According to DFT-PBEsol, monoclinic Hg₂Cd₃ (C2/m) (remark: without LO-TO splitting) has a highest-frequency Γ mode without LO–TO splitting of 149 cm⁻¹.
At the PET-OMat-S (machine-learned potential) level, ZrAuCuZn (F-43m) shows a lowest optical phonon frequency at Γ (imaginary shown as negative) of 99.49 cm⁻¹.
At the DFT-PBEsol level, TiPtZn (P4mm) shows an electrical resistivity at 300 K of 33.0 uOhm cm.
According to GFN1-xTB (tight binding), trigonal W₂Zr₂S₇Se (P3m1) (remark: doubtful: it relaxed to a cell whose proportions differ from the given one's by over 8%) has a bulk modulus of 57 GPa.
According to DFT (LDA), tetragonal Cs₂PbClI₅ (I4mm) has a volume per atom of 39.5 A^3/atom.
According to TM, tetragonal MgB₂GeN₄ (I-42m) has a volume per atom of 8.5 A^3/atom.
According to DD-RSH-CAM, hexagonal CaCdOSe (P6₃mc) has a calculated band gap of 2.75 eV.
According to DFT-r2SCAN, SiS2F5 (C2/m) has an average DOS within approximately ±0.2 eV of the Fermi level of 0.152 states/eV per atom.
At the optB86b-vdW level, monoclinic Ga₂Al₂As₃Sb (C2) ((001) biaxial strain, ε = -2%) shows a calculated band gap of 0.74 eV.
At the DFT-r2SCAN level, tetragonal LaAs₂O₄Br (P4/mmm) shows an effective mass of electrons of 0.20 m₀.
In the lab, unstrained LaNiO3 (R-3c) shows a band gap of 0 eV (a metal, no gap). At the HSE12s level, orthorhombic LaNiO₃ (Imma) (shear strain of +2.25% between the [010] and [001] directions) (remark: doubtful: the cell isn't fully relaxed) shows a calculated band gap of 0.00 eV.
At the DFT-PBEsol level, monoclinic YLu₃B₄ (Cm) shows a bulk modulus of 77 GPa.
At the DFT-r2SCAN level, hexagonal ZrAuAg₄ (P6/mmm) shows an average DOS within approximately ±0.2 eV of the Fermi level of 0.554 states/eV per atom.
According to DFT-r2SCAN, orthorhombic SrPbBrCl₃ (Pmm2) has an effective mass of electrons of 0.44 m₀.
According to DFT-r2SCAN, Cu3Au-type Pt₃Sn has an average DOS within approximately ±0.2 eV of the Fermi level of 0.291 states/eV per atom and an average electron speed at the Fermi level of 3.206 10⁵ m/s.
According to MS-PBEl, EuIr2Ge2 (I4/mmm) has an average DOS within approximately ±0.2 eV of the Fermi level of 0.749 states/eV per atom, a spin polarization near EF of 60.43 % and a highest spin magnetic moment among all atomic sites of 6.490 μ_B.
At the DFT (LDA) level, orthorhombic strontium peroxide (Cmcm) (lattice parameters set to CaO₂ values) shows a calculated lowest direct bandgap of 2.822 eV.
At the HSE03 level, rhombohedral Au₂PdSn (R3m) (lattice parameters set to Au₂CuSn values) shows a calculated band gap of 0.00 eV.
At the DFT-HSE06 level, hexagonal CaPt₂Zn₃ (P6/mmm) (remark: without LO-TO splitting) shows a highest-frequency Γ mode without LO–TO splitting of 244 cm⁻¹.
At the MACE-MPA-0 (machine-learned potential) level, MgHg2S3 (Cc) (+1.2% uniaxial strain along [010]) shows a strain energy per atom of 0.547 meV atom⁻¹ and a longitudinal stress in uniaxial tension (+) or compression (−) of 0.568 GPa.
According to DFT (LDA), orthorhombic thiophosphoryl trifluoride (Pmn2₁) has an effective mass of electrons of 0.59 m₀.
According to DFT (LDA), rock-salt tin(II) selenide (uniaxial ε_[111] = -4.5%, ε⊥ = 0) has a lowest optical phonon frequency at Γ (imaginary shown as negative) of 64.36 cm⁻¹.
According to r2SCAN+rVV10+SOC, V3Nb5 (P4/mmm) has an average DOS within approximately ±0.2 eV of the Fermi level of 1.590 states/eV per atom.
As measured, Rb2Se (Fm-3m) has a volume of 42.97 Å³/atom (diffraction). At the PBEsol+D3 level, orthorhombic rubidium selenide (Fdd2) shows a volume per atom of 39.0 A^3/atom.
At the MACE-MPA-0 (machine-learned potential) level, trigonal V₂TiSiC₄ (P3m1) (remark: without LO-TO splitting) shows a highest-frequency Γ mode without LO–TO splitting of 573 cm⁻¹.
At the r2SCAN+D3(BJ) level, HfSn2S6 (R-3) (remark: without LO-TO splitting) shows a highest-frequency Γ mode without LO–TO splitting of 331 cm⁻¹.
At the DFT-r2SCAN level, tetragonal Cs₂Na₂Mg₄Sb₃As (I4mm) shows a volume per atom of 33.3 A^3/atom.
According to Stillinger-Weber (force field), trigonal Cd₃HgZn₂Se₆ (P3m1) (remark: without LO-TO splitting) has a highest-frequency Γ mode without LO–TO splitting of 314 cm⁻¹.
According to DFT (LDA), trigonal Ag₂HfP₂ (P-3m1) has a formation enthalpy of -0.42 eV/atom.
At the HISS+SOC level, orthorhombic Hg₂ZnSSe₂ (Imm2) (lattice parameters set to Cd₂ZnSSe₂ values) shows a calculated band gap of 0.95 eV.
At the PET-OMAD-S (machine-learned potential) level, rhombohedral Ga₃AlP₂Sb₂ (R3m) (-1.2% uniaxial deformation along [11-20]) shows a lowest optical phonon frequency at Γ (imaginary shown as negative) of 37.75 cm⁻¹.
According to DFT-r2SCAN, orthorhombic LaNb₂Ir₂ (Fmmm) has a volume per atom of 21.3 A^3/atom.